When δ-TaNO is calculated with r2SCAN (remark: without LO-TO splitting), the highest-frequency Γ mode without LO–TO splitting is 793 cm-1. As measured, TaNO (P21/c) has a highest zone-centre phonon of 835 cm⁻¹ (powder, Raman at ambient conditions).
We ran r2SCAN on Ta<sub>4</sub>NiCo (#97) (uniaxial [001] strain of +1%) (remark: without LO-TO splitting) and found that its highest-frequency Γ mode without LO–TO splitting is 325 cm-1.
We ran PBEsol on MgCdHgZnS<sub>4</sub> (#6) (remark: without LO-TO splitting) and found that its highest-frequency Γ mode without LO–TO splitting is 350 cm-1.
When NbRu<sub>2</sub>Al (#225) (uniaxial [001] strain of +1.6%) is calculated with SevenNet-0 (machine-learned potential) (remark: without LO-TO splitting), the highest-frequency Γ mode without LO–TO splitting is 261 cm-1.
We ran PBEsol on Ni<sub>3</sub>InSn<sub>2</sub> (#191) (remark: without LO-TO splitting) and found that its highest-frequency Γ mode without LO–TO splitting is 254 cm-1.
When TaCr<sub>2</sub>Mn (#216) is calculated with r2SCAN (remark: without LO-TO splitting), the highest-frequency Γ mode without LO–TO splitting is 294 cm-1.
We ran r2SCAN+rVV10 on CaClI (P3m1) (remark: without LO-TO splitting) and found that its highest-frequency Γ mode without LO–TO splitting is 219 cm-1.
When SnGeTiO<sub>6</sub> (#149) (at the lattice parameters of SnGeSiO<sub>6</sub>) is calculated with r2SCAN (remark: without LO-TO splitting), the highest-frequency Γ mode without LO–TO splitting is 843 cm-1.
When Rh<sub>2</sub>In<sub>3</sub> (#164) (at p = 16 GPa) is calculated with HSE03 (remark: without LO-TO splitting), the highest-frequency Γ mode without LO–TO splitting is 242 cm-1.
We ran PBEsol on SrSc<sub>2</sub>Se<sub>4</sub> (#227) (remark: without LO-TO splitting) and found that its highest-frequency Γ mode without LO–TO splitting is 271 cm-1.
We ran PET-OMAD-S (machine-learned potential) on WC-type ZrS (#187) (under biaxial strain of -2% in the (10-10) plane) (remark: without LO-TO splitting) and found that its highest-frequency Γ mode without LO–TO splitting is 347 cm-1.
When LiTl2GaF6 (P-3m1) is calculated with PBEsol (remark: without LO-TO splitting), the highest-frequency Γ mode without LO–TO splitting is 558 cm-1.